Calculated properties

Formula  Space group  System  observed  Method  Remark  Result
ordered Ta0.75Nb0.25CoGe  P-43m  -  -  r2SCAN  without LO-TO splitting  highest optical phonon frequency at Γ 320 cm-1
Cu3S3SeV  R3m  ε_[11-20] = -0.75%, uniaxial  -  vdW-DF3-opt2  -  atomic volume 19.4 Å3/atom
AsBa4BiMg2Sb2  Pm  -  -  r2SCAN  -  E_form -1.09 eV per atom
AsC2SiTi4  P-6m2  -  -  r2SCAN  -  length of lattice vector a 3.130 angstrom; unit cell dimension c 12.34 angstrom; calculated density 5.052 g/cm³; average nearest-neighbor distance ⟨dNN⟩ 2.268 angstrom
TiRhAg2  I4/mmm  -  -  r²SCAN+rVV10  -  atomic volume 15.4 Å3/atom
AlPd2SrTi  I-4m2  -  -  PBEsol  -  lowest zone-centre optic mode frequency (negative when imaginary) 113.9 cm-1; phonon-limited basal-plane resistivity at 300 K 89.09 μΩ cm; ρph(300 K) along c 186.6 μΩ cm; λep 0.764; electron mean free path λ (300 K) 1.611 nm
ordered Ta0.5Nb0.5PtPd4  C2/m  -  -  AM05  doubtful: it includes the strain energy of another functional's geometry  E_form -0.43 eV per atom
Co7Au  Fm-3m  -  -  LDA (VWN)  -  density of states within about 0.2 eV of the Fermi energy 1.285 states/eV per atom; spin polarisation near the Fermi level -77.31 %; largest atomic spin magnetic moment 1.698 Bohr magnetons
O6SnSr2Zr  Pm  -  -  r²SCAN+rVV10  -  E_form -2.91 eV per atom
ordered In0.75Ga0.25Sb  R-3m  -  -  PET-OMat-S (machine-learned potential)  -  lowest zone-centre optic mode frequency (negative when imaginary) 30.71 cm-1
ordered Ta0.5Nb0.5SiP  P4mm  -  -  LDA (VWN)  -  density of states within about 0.2 eV of the Fermi energy 0.244 states/eV per atom
NaAgCdSiTe4  I-4  -  -  HSE06  -  atomic volume 33.4 Å3/atom
Mg2SSe  P-4m2  -  -  r2SCAN  -  atomic volume 24.3 Å3/atom
AgCd3In4Sr4  Pm  -  -  PBEsol  -  E_form -0.44 eV per atom
ordered Cd0.2Mg0.8S0.8Se0.2  I-4m2  -  -  SCAN+rVV10  -  calculated direct band gap 3.128 eV
Cl4NaOTa  C2  -  -  rVV10  -  length of lattice vector a 12.39 angstrom; b-axis length 3.881 angstrom; unit cell dimension c 6.870 angstrom; calculated density 3.805 g/cm³; average nearest-neighbor distance ⟨dNN⟩ 2.352 angstrom; lattice angle β of the conventional cell 107.1 deg
Al7NAs6  R3  -  -  r²SCAN+D3(BJ)-ATM  -  orientationally averaged effective hole mass (harmonic average) 0.593 m₀
ZnB2O4  C2/c  -  -  RPA@r²SCAN  -  E_form -2.36 eV per atom
N2SSbTi4  P-6m2  -  -  optB88-vdW  -  atomic volume 13.5 Å3/atom
CaCd2Sb2  P-3m1  -  volume 28.44 Å³/atom (diffraction)  r2SCAN  -  atomic volume 28.9 Å3/atom
BCo2GeLa  I4mm  -  -  HSE06  -  density of states within about 0.4 eV of the Fermi energy 0.365 states/eV per atom
Cl4Na2Yb  I4/mmm  -  -  r2SCAN  -  E_form -2.15 eV per atom
CuMo2Rh  P4/mmm  -  -  MS2  -  density of states within about 0.2 eV of the Fermi energy 0.994 states/eV per atom; ⟨vF⟩ 3.530 10⁵ m/s
FeOCl-type titanium nitride bromide  -  -  volume 18.26 Å³/atom (diffraction)  r²SCAN+D3(BJ)  -  atomic volume 18.2 Å3/atom
MgPt2Si2  C2/m  -  -  WC  -  atomic volume 16.6 Å3/atom
ThCr2Si2-type Co2LaSi2  I4/mmm  -  -  HSE06  -  calculated energy gap 0.00 eV
NbNi2  Cmcm  +1.6% biaxial strain in the (001) plane  -  MN12-SX  -  density of states within about 0.2 eV of the Fermi energy 0.387 states/eV per atom
B2NbSc  Amm2  -  -  SevenNet-l3i5 (machine-learned potential)  -  K0 174 GPa
Cd3HgBe2Te6  P3m1  -  -  r²SCAN+rVV10  -  E_form -0.35 eV per atom
HfSiO4 (hafnium orthosilicate)  I41/amd  -  -  PBEsol  -  lowest zone-centre optic mode frequency (negative when imaginary) 135.6 cm-1
GaIr2Mn  Fm-3m  -  -  rev-vdW-DF2  -  atomic volume 13.8 Å3/atom
Al2O3 (aluminium oxide)  R3m  -  Al2O3 (R-3c): band gap 9.6 eV (XPS valence edge plus core-level electron energy loss onset)  SCAN  -  calculated energy gap 5.09 eV